First-principles data

CdZn2O3 in P3m1 by r2SCAN -> calculated band gap 0.5 eV
InAl2P2As in P3m1, no. 156 by PET-OMat-S (machine-learned potential) -> formation energy -0.4 eV per atom
Ge3CO8 in C2, no. 5, at the lattice parameters of Si3CO8 by MACE-MPA-0 (machine-learned potential) -> bulk modulus 44 GPa
TaNi3Cu3Ga in Pmmm, no. 47, -0.8% uniaxial strain parallel to [100] by PBE -> volume 13 Å³ per atom
L12 Pt3Zn in Pm-3m, no. 221 by PBE -> density of states within about 0.2 eV of the Fermi level 0.898 states/eV per atom, mean Fermi velocity 4.292 10⁵ m/s, shear modulus (Hill average) 72.47 GPa, Young's modulus (Hill average) 195.3 GPa, elastic constant C11 275.8 GPa, elastic constant C12 183.1 GPa
PbSi4CGe4 in R3m, no. 160 by revTPSS -> density of states within about 0.2 eV of the Fermi level 0.234 states/eV per atom
Ti2Pt3Se10 in P-3m1, no. 164 by vdW-DF-C09 (remark: doubtful: it includes the strain energy of another functional's geometry) -> formation energy -0.6 eV per atom
InGa5P5As in P3m1, no. 156, +2% strain along [0001], no Poisson relaxation by HSE06@PBE -> calculated band gap 1.3 eV
4H-SiC in P63mc, +1% biaxial strain in the (11-20) plane by MACE-MPA-0 (machine-learned potential) -> energy relative to the unstrained cell 3.375 meV/atom, mean in-plane stress, positive in tension 5.049 GPa
antiperovskite Ca3PbO by r2SCAN -> Poisson's ratio (Hill average) 0.165, longitudinal speed of sound in a polycrystal 4.989 km/s, transverse speed of sound in a polycrystal 3.161 km/s, elastic Debye temperature 365.2 K
RbCuTiN2 in P-4m2 by HSEsol -> calculated band gap 1.9 eV
barium peroxide in I4/mmm, no. 139, at the lattice parameters of SrO2 by PBE -> Poisson's ratio (Hill average) 0.353
CuAl2Se4 in Fd-3m, no. 227 by HSE06 -> calculated band gap 0.0 eV
TiVC2 in R-3m by PBEsol -> density of states within about 0.2 eV of the Fermi level 0.424 states/eV per atom, mean Fermi velocity 4.024 10⁵ m/s
NbCl2Br2 in Cm, no. 8, at a pressure of 3 GPa by PBE+D3(BJ) -> longest distance from Br to its first shell of neighbours 2.647 Å, change in volume -11.38 %
rock salt zirconium nitride, under biaxial strain of -3% in the (001) plane by r2SCAN -> volume 11 Å³ per atom; vs measured: unstrained ZrN (Fm-3m): volume = 11.99 Å³/atom (diffraction)